| Crystal | Space group | Case | Method | Remark | Result | expt. |
|---|---|---|---|---|---|---|
| FeCoPd | P3m1 | - | MACE-MPA-0 (machine-learned potential) | without LO-TO splitting | highest optical phonon frequency at Γ 240 cm^-1 | - |
| zinc germanium dinitride (ZnGeN2) | Pna21 | same cell size and shape as ZnSiN2 | PBE | without LO-TO splitting | highest optical phonon frequency at Γ 835 cm^-1 | unstrained ZnGeN2 (Pna21): highest zone-centre phonon 785.9 cm⁻¹ (single crystal, polarized micro-Raman) |
| β-trisilicon tetranitride | - | P63/m symmetry prior to optimization | PBEsol | - | calculated band gap 4.2 eV | Si3N4 (amorphous): band gap 4.8 eV (photoelectron spectroscopy) |
| open-framework elemental silicon (Si24) | - | - | PBE | - | calculated Eg^dir 0.571 eV | smallest direct gap 1.51 eV (single crystal, optical absorption) |
| ZnSnO2 | P4mm | - | vdW-DF-cx | - | cell volume per atom 16 Å³/atom | - |
| rock salt nickelous oxide | - | - | PBEsol | doubtful | cell volume per atom 9 Å³/atom | volume 9.08 Å³/atom (diffraction) |
| SnPtS4 | P2/m | - | PBE | - | calculated band gap 0.7 eV | - |
| ordered W0.5Mo0.5Se2 | P-6m2 | (0001) biaxial strain, ε = +2.4% | HSE06 | - | calculated band gap 1.1 eV | W0.5Mo0.5Se2 (monolayer, P63/mmc): optical gap 1.57 eV (monolayer, 300 K, photoluminescence) |